compound  space group  system  theory  remark  result  measured
GeMoO5Sr  C2/c  neutral oxygen monovacancy (site 1 of 3), supercell of 32 atoms  DFT (PBEsol)  -  total spin magnetic moment of the cell 9.995 Bohr magnetons; highest spin magnetic moment among all atomic sites 1.529 Bohr magnetons  -
Co3Ni2Pt4  -  (100)-oriented slab, film thickness ~8 Å, plane indexed on the ordered lattice, Al replacing the outermost Pt atoms  DFT (PBEsol)  -  total magnetic moment per atom 0.78 μB/atom  -
O12PbSnSr8  R-3  -  optPBE-vdW  -  CBM effective mass 0.47 m_e  -
NbS6Sn2  -  antimony atom occupying a tin lattice site in a sheet, sublattice concentration 1/8  HSE06 hybrid DFT  -  N(E) within ~0.4 eV of EF 0.159 states/eV per atom  -
CoPRh(101) slab  P4/nmm  film thickness 9.0 Å  PET-OMat-S (machine-learned potential)  -  E_surf 1.91 J/m2  -
Dion–Jacobson Ba2CsNb3O10  -  neutral barium monovacancy, supercell of 32 atoms  DD-r2SCANH  -  calculated widest DOS gap near the Fermi level EF 0.714 eV; calculated E_gap (HOMO-LUMO) 0.000 eV; total spin magnetic moment of the cell 2 Bohr magnetons; highest spin magnetic moment among all atomic sites 0.627 Bohr magnetons  Ba2CsNb3O10 (P4/mmm): optical gap 3.25 eV (with about 10% of Ba₃Nb₅O₁₅ in the sample, at an unstated temperature, by diffuse reflectance, on a powder)
Pd3Te  I-4  -  MACE-MPA-0 (machine-learned potential)  without LO-TO splitting  highest-frequency Γ mode without LO–TO splitting 174 cm⁻¹  -
Al3Zn2  P-3m1  neutral boron at an interstitial site, Al-rich case, periodic cell with 35 atoms  DFT-LDA  doubtful: it includes the strain energy of another functional's geometry  formation enthalpy 0.37 eV  -